Simulation summary

Al₆N₅As [Cm] by r2SCAN meta-GGA → mass density 3.555 g/cm^3, mean nearest-neighbour (NN) spacing 1.927 angstrom, unit-cell parameter a 17.05 angstrom, lattice parameter b 3.240 angstrom, c-axis length 5.189 angstrom, β (conventional cell) 90.45 degrees
SrPb₃ [Pm-3m] by DFT (PBEsol) → formation energy from the elements -0.39 eV atom⁻¹
ZnSnO3 [R3c], +3% biaxial strain in the (0001) plane by DFT (PBE) (remark: without LO-TO splitting) → maximum zone-center phonon frequency (no LO-TO splitting) 603 1/cm
SnSi₉ [Imm2], at the lattice parameters of GeSi₉ by GFN1-xTB (tight binding) → calculated min. direct gap 0.363 eV
Pt₂NiCu₃ [P-3m1] by DFT (PBEsol) (remark: doubtful: it includes the strain energy of another functional's geometry) → formation energy from the elements -0.02 eV atom⁻¹
PdHgPb₄ [I422], uniaxial strain ε = +1% along [001] by optB88-vdW → density of states within about 0.2 eV of the Fermi energy 0.414 states/eV per atom, E(ε) − E(0) 0.376 meV atom⁻¹, uniaxial tensile stress (negative in compression) 0.424 GPa
TaZrC₂ [P4/mmm] by DFT-LDA → formation energy from the elements -0.86 eV atom⁻¹
SnMoO₅ [Amm2] by SevenNet-l3i5 (machine-learned potential) → lowest q = 0 optical phonon frequency ν_opt (minus sign if imaginary) -240.9 1/cm
FeTaO₄ [F222], uniaxial strain ε = -0.8% along [100] by DFT (PBEsol) → longest Fe bond length in the first coordination shell 2.115 angstrom, mean transverse strain ε_trans 0.306 %
orthorhombic perovskite BaTiO₃, (010)-plane biaxial strain: -4.5%, cell clamped out of plane by DFT (PBE) → total (electronic + ionic) dielectric constant 44.8; vs measured: unstrained BaTiO3 (orthorhombic, Amm2): static permittivity 800 (213 to 268 K, approximate, below 1e8 Hz)
ε-FeSi [P2₁3], biaxially strained by -0.5% in the (111) plane by DFT (PBE) → unit-cell parameter a 4.437 angstrom, mass density 6.382 g/cm^3, mean nearest-neighbour (NN) spacing 2.273 angstrom, shortest Si nearest-neighbour distance 2.270 angstrom, longest Si bond length in the first coordination shell 2.763 angstrom, relative change in the (111) interplanar spacing 0.280 %; vs measured: unstrained FeSi (B20, P213): a = 4.49 Å (powder, mechanically alloyed, formed alongside B2 Fe(Al,Si)); unstrained FeSi (fersilicite, P213): density 6.18 g/cm³ (calculated from unit cell, X-ray density)
B2NP [P3m1], at 6 GPa by r2SCAN+D3(BJ) → density of states within about 0.4 eV of the Fermi energy 0.229 states/eV per atom
Ge2As2Te5 [P-3m1], +1% uniaxial strain along [11-20] by rev-vdW-DF2 → E(ε) − E(0) 0.586 meV atom⁻¹, uniaxial tensile stress (negative in compression) 0.694 GPa
Ga₂Al₅As₇ [C2], biaxially strained by -3% in the (100) plane by GFN1-xTB (tight binding) → V/N 21.7 Å³ per atom
Cs₂PdCl₄ [P4/mmm] by PET-MAD-S 1.6 (machine-learned potential) → V/N 37.2 Å³ per atom; vs measured: volume 36.76 Å³/atom (diffraction)
Sr₂ZrTiO₆ [Fm-3m], biaxially strained by -1% in the (111) plane by PET-OMat-S+D3(BJ) (machine-learned potential) → E(ε) − E(0) 2.467 meV atom⁻¹, mean biaxial stress (tension positive) -3.058 GPa